{"formula": "RbAsF6", "sg": "R-3", "xc": "r²SCAN", "average volume per atom [Å^3/atom]": 14.8}
{"formula": "RbMnSb", "sg": "P4/nmm", "case": "(100) surface, 6.9 Å film", "xc": "GGA-PBEsol", "remark": "not the ground state", "vacuum work function [eV]": 2.16}
{"formula": "Al2In2P2AsSb", "sg": "Pm", "xc": "PET-OMat-S+D3(BJ) (machine-learned potential)", "average volume per atom [Å^3/atom]": 25.5}
{"formula": "(001)-oriented face-centered tetragonal In surface", "case": "film 18.3 angstroms in thickness", "xc": "PW91", "remark": "doubtful", "density of states N(E) averaged over approximately E_F ± 0.2 eV [states/eV per atom]": 0.587}
{"formula": "CoNi3Al4", "sg": "R-3m", "case": "Cu substituting for Co, 1 in 4", "xc": "GGA-PBEsol", "lattice parameter a [Å]": 4.046, "lattice constant c [Å]": 19.82, "average bond length at the dopant site (8 nearest neighbors) [Å]": 2.510, "ΔV_atom/V_atom [%]": 0.783}
{"formula": "SbAs", "sg": "R3m", "experiment": "SbAs (R-3m): volume 25.35 Å³/atom (diffraction)", "xc": "PW91", "average volume per atom [Å^3/atom]": 26.6}
{"formula": "intermetallic AgCuAl2", "sg": "Imm2", "xc": "PET-MAD-S 1.6 (machine-learned potential)", "remark": "without LO-TO splitting", "highest Γ-point phonon frequency [1/cm]": 316}
{"formula": "(001)-oriented intermetallic CoCu5 surface", "sg": "P2/m", "case": "film 12.4 angstroms in thickness", "xc": "GGA-PBEsol", "net magnetic moment μ [Bohr magnetons per atom]": 0.23}
{"formula": "ordered In0.8Al0.2P0.6As0.4", "sg": "R3m", "xc": "DFT-LDA", "lattice parameter a [Å]": 4.123, "lattice constant c [Å]": 50.62, "crystallographic density D_x [g/cm3]": 4.873, "mean nearest-neighbour distance [Å]": 2.505, "minimum distance between any two atoms [Å]": 2.434}
{"formula": "lanthanum iodide LaI3", "sg": "R-3", "xc": "PBE+D3(BJ)", "mean high-frequency relative permittivity": 4.249, "n_avg (long-wavelength limit, mean over directions)": 2.061, "extraordinary minus ordinary refractive index": -0.101}
{"formula": "Rb2SnBr4Cl2", "sg": "I4/mmm", "xc": "GGA-PBEsol", "average volume per atom [Å^3/atom]": 31.8}
{"formula": "vanadium tungsten carbide V2WC3", "sg": "P-62c", "case": "(10-10) face, film 12.8 angstroms in thickness", "xc": "r²SCAN", "theoretical band-gap energy [eV]": 0.00}